First-principles data

Calculations on Pb<sub>2</sub>SrS<sub>3</sub> (Immm) (using the Ba<sub>2</sub>SrS<sub>3</sub> cell parameters) with HSE06 yield a mean distance to the nearest neighbour of 3.137 Å and a mean distance from the Pb site to its 6 nearest neighbours of 3.144 Å.
With optB86b-vdW, we obtain for HfSe (P6<sub>3</sub>/mmc) a computed band gap of 0.00 eV.
Calculations on SnGe<sub>5</sub>Si<sub>2</sub> (R3m) with PBEsol (remark: without LO-TO splitting) yield a top optical phonon of 456 cm-1.
With optB88-vdW, we obtain for GePtO4 (Cmmm) (on the lattice of SnPtO4) a density of states within about 0.2 eV of the Fermi level of 0.224 states/eV per atom.
With r2SCAN, we obtain for Be<sub>2</sub>C<sub>3</sub> (Pnnm) (under uniaxial strain of +3.6% in the [010] direction) a volume of 8.4 Å³/atom.
Calculations on Ga3NPAs (P3m1) with PBEsol yield a lattice constant a of 3.684 Å, a lattice constant c of 9.124 Å, a density of 5.094 g/cm³, a mean distance to the nearest neighbour of 2.179 Å, a shortest distance from P to its first shell of neighbours of 2.306 Å and a longest distance from P to its first shell of neighbours of 2.322 Å.
With HSE06, we obtain for Al<sub>4</sub>AsSbBi<sub>2</sub> (P2/m) (under 0.5 GPa pressure) (remark: without LO-TO splitting) a top optical phonon of 280 cm-1.
With r2SCAN, we obtain for TiV<sub>2</sub>Ga<sub>3</sub> (Cmmm) (uniaxial [010] strain of +2.4%, laterally clamped) a mean distance to the nearest neighbour of 2.672 Å, a shortest distance from Ga to its first shell of neighbours of 2.681 Å and a longest distance from Ga to its first shell of neighbours of 2.828 Å.
Calculations on Lu<sub>2</sub>ZnSb (Amm2) with r2SCAN yield a density of states within about 0.2 eV of the Fermi level of 0.540 states/eV per atom, a mean Fermi velocity of 4.356 10⁵ m/s, a Drude plasma energy (mean over directions) of 3.556 eV and a resistivity times mean free path, ρλ (mean over directions) of 18.69 10⁻¹⁶ Ω m².
With MACE-MPA-0 (machine-learned potential), we obtain for LiRu<sub>2</sub>B<sub>2</sub> (P4/mbm) a shear modulus (Hill average) of 151.6 GPa, a Young's modulus (Hill average) of 387.1 GPa, an elastic constant C11 of 449.0 GPa, an elastic constant C12 of 189.0 GPa, an elastic constant C13 of 194.4 GPa and an elastic constant C33 of 560.0 GPa.
Calculations on Rb<sub>3</sub>WO<sub>3</sub>F<sub>3</sub> (R3) with PBEsol yield a shear modulus (Hill average) of 12.77 GPa, a Young's modulus (Hill average) of 33.88 GPa, an elastic constant C11 of 55.30 GPa, an elastic constant C12 of 30.21 GPa and an elastic constant C13 of 24.80 GPa.
With SevenNet-l3i5 (machine-learned potential), we obtain for K6Hg3O (C2/m) a lowest optical phonon at the zone centre (negative if imaginary) of 14.93 cm⁻¹.
With PBEsol, we obtain for Pt<sub>2</sub>Rh (I4/mmm) a volume of 14.5 Å³/atom.
With SOGGA11, we obtain for LaAuGa6 (P4/mmm) a density of states within about 0.2 eV of the Fermi level of 0.283 states/eV per atom.
With SevenNet-0+D3(BJ) (machine-learned potential), we obtain for CB<sub>4</sub>Cl<sub>6</sub>O (R3m) a volume of 21.4 Å³/atom. As measured, it has a volume of 22.69 Å³/atom (292 K, diffraction).
With HSE06, we obtain for Ca<sub>3</sub>Cd<sub>2</sub>Sb<sub>4</sub> (C2/m) a density of states within about 0.2 eV of the Fermi level of 0.105 states/eV per atom.
With r2SCAN, we obtain for TaNi5 (F-43m) (-1.2% uniaxial strain along [111]) (remark: without LO-TO splitting) a top optical phonon of 466 cm-1.
Calculations on Sc<sub>2</sub>C<sub>3</sub>N<sub>6</sub> (C2/m) with MN12-SX yield a computed band gap of 2.81 eV.
With PBEsol, we obtain for PtAu<sub>2</sub>Al (I-4m2) a lowest optical phonon at the zone centre (negative if imaginary) of 60.80 cm⁻¹.
With r2SCAN, we obtain for Ba<sub>4</sub>Tl<sub>3</sub>InAs<sub>4</sub> (Cm) a volume of 34.1 Å³/atom.
With rVV10, we obtain for SrBi<sub>2</sub>O<sub>4</sub> (R-3m) (under uniaxial strain of +3% in the [11-20] direction) an energy relative to the unstrained cell of 2.147 meV/atom and a uniaxial stress, positive in tension of 1.236 GPa.
With evGW0@r2SCAN, we obtain for TeS<sub>2</sub> (P-3m1) a computed band gap of 0.57 eV.
Calculations on AlB2-type YSi<sub>2</sub> (under uniaxial strain of +1.2% in the [1-100] direction) with SevenNet-0 (machine-learned potential) yield a volume of 19.3 Å³/atom. In experiments on unstrained YSi2 (P6/mmm), the volume is 17.53 Å³/atom (diffraction).
With LDA, we obtain for ZnZrNi2 (P4/mmm) a lowest optical phonon at the zone centre (negative if imaginary) of 134.1 cm⁻¹.